Calculated properties

crystal & symmetry & system & theory & remark & highest optical phonon frequency at Γ [cm⁻¹] & measured \\
\hline
ZrTlAl2 & P4/mmm & - & DFT-PBEsol & without LO-TO splitting & 275 & - \\
Rb1 Sb1 Te2 & R3m, No. 160 & - & DFT-r2SCAN & without LO-TO splitting & 153 & - \\
MnRhO$_4$ (manganese rhodium oxide) & P2$_1$, No. 4 & - & r2SCAN+D3(BJ) & doubtful; without LO-TO splitting & 596 & - \\
intermetallic LaIr$_2$Zn$_2$ & I4/mmm, No. 139 & - & vdW-DF2 & without LO-TO splitting & 174 & - \\
intermetallic CuIrNiAl & Pmmm, No. 47 & - & DFT-HSE06 & without LO-TO splitting & 366 & - \\
Nb1 Ni2 Si10 Ta1 Ti2 & I4/mmm, No. 139 & - & DFT-PBEsol & without LO-TO splitting & 469 & - \\
IrAg & Pm-3m & - & DFT-PBEsol & without LO-TO splitting & 211 & - \\
intermetallic TaNbMn$_2$Cr$_2$ & Imm2, No. 44 & - & PET-OMat-S (machine-learned potential) & without LO-TO splitting & 354 & - \\
ScNi3B2 & P6/mmm & - & DFT-r2SCAN & without LO-TO splitting & 619 & - \\
wurtzite MgTe & P6$_3$mc, No. 186 & - & DFT-PBEsol & without LO-TO splitting & 261 & - \\
intermetallic Ti$_2$Nb$_4$Ni$_9$ & P$\bar{1}$, No. 2 & - & DFT-PBEsol & without LO-TO splitting & 278 & - \\
S6 Se1 Ta2 Te1 Zr2 & Cm, No. 8 & - & PET-OMAD-S (machine-learned potential) & without LO-TO splitting & 340 & - \\
Ru$_2$IrO$_6$ (ruthenium iridium oxide) & P$\bar{3}$m1, No. 164 & - & MACE-MPA-0 (machine-learned potential) & without LO-TO splitting & 554 & - \\
intermetallic TaIrCu$_4$ & F$\bar{4}$3m, No. 216 & - & DFT-HSE06 & without LO-TO splitting & 389 & - \\
TaRhNi2 & P4/mmm & - & DFT-PBEsol & without LO-TO splitting & 257 & - \\
ordered AlSe$_{0.5}$S$_{0.5}$ & P$\bar{3}$m1, No. 164 & - & DFT (LDA) & without LO-TO splitting & 481 & - \\
O8 P2 Pd3 & P$\bar{1}$, No. 2 & - & MACE-MPA-0 (machine-learned potential) & without LO-TO splitting & 1040 & - \\
Cs$_2$O (cesium oxide) & - & sheet & CHGNet 0.3.0+D3(BJ) (machine-learned potential) & without LO-TO splitting & 272 & - \\
CsNaMnH$_6$ (cesium sodium manganese hydride) & F$\bar{4}$3m, No. 216 & - & MACE-MPA-0 (machine-learned potential) & without LO-TO splitting & 1654 & - \\
L21 InMnAu$_2$ & - & - & SevenNet-l3i5 (machine-learned potential) & without LO-TO splitting & 115 & - \\
Tl2CdTiS4 & I-42m & - & MACE-MPA-0 (machine-learned potential) & without LO-TO splitting & 378 & - \\
Y$_3$Ga$_2$PbGe (yttrium gallium lead germanide) & Cm, No. 8 & - & DFT-PBEsol & without LO-TO splitting & 256 & - \\
intermetallic NbIr$_2$Ni & Cmcm, No. 63 & - & MACE-MPA-0 (machine-learned potential) & without LO-TO splitting & 225 & - \\
Hf1 Se1 Si1 & P4/nmm, No. 129 & +2% biaxial strain in the (100) plane & DFT-PBEsol & without LO-TO splitting & 325 & - \\
Se5 Sn5 Te1 Zn1 & Pmm2, No. 25 & - & SevenNet-l3i5 (machine-learned potential) & without LO-TO splitting & 178 & - \\
ordered Zn$_{0.5}$Hg$_{0.5}$Se & P2$_1$/m, No. 11 & - & rev-vdW-DF2 & without LO-TO splitting & 237 & - \\
Fe2CoPd8 & C2/m & - & EAM (force field) & without LO-TO splitting & 230 & - \\
W$_3$CrO$_{12}$ (tungsten chromium oxide) & I4mm, No. 107 & - & SevenNet-l3i5 (machine-learned potential) & without LO-TO splitting & 1060 & - \\
SrC$_2$ (strontium carbide) & P$\bar{1}$, No. 2 & - & PET-OMAD-S (machine-learned potential) & without LO-TO splitting & 1865 & SrC2 (I4/mmm): highest zone-centre phonon = 1847 cm⁻¹ (powder, Raman) \\
Ga7 In1 S1 Se7 & P3m1, No. 156 & - & PET-OMAD-S+D3(BJ) (machine-learned potential) & without LO-TO splitting & 321 & - \\
Y$_4$BiSb$_3$ (yttrium bismuth antimonide) & Cmmm, No. 65 & - & MACE-MPA-0 (machine-learned potential) & without LO-TO splitting & 166 & - \\
C$_3$H$_9$In & P4$_2$/n, No. 86 & at 1.5 GPa & rVV10 & without LO-TO splitting & 3104 & - \\